Simulation summary

## hexagonal zinc monosulfide (ZnS) (P63/mmc, no. 194)
GGA-PBEsol results
atomic volume: 16 Å^3/atom
measured: ZnS (10-layer polytype, P63mc): volume = 19.76 Å³/atom (diffraction)

## orthorhombic MnVO4 (Cmmm, no. 65)
MACE-MPA-0 (machine-learned potential) results
atomic volume: 11 Å^3/atom

## tetragonal YInGaN3 (I4mm, no. 107)
mBJ results
remark: doubtful
hole conductivity effective mass (directional harmonic mean): 0.694 m0

## orthorhombic SrHgPI (Pmm2, no. 25)
PBE+D3(BJ) results
lowest ω_opt(Γ) (< 0 if imaginary): 41.99 cm^-1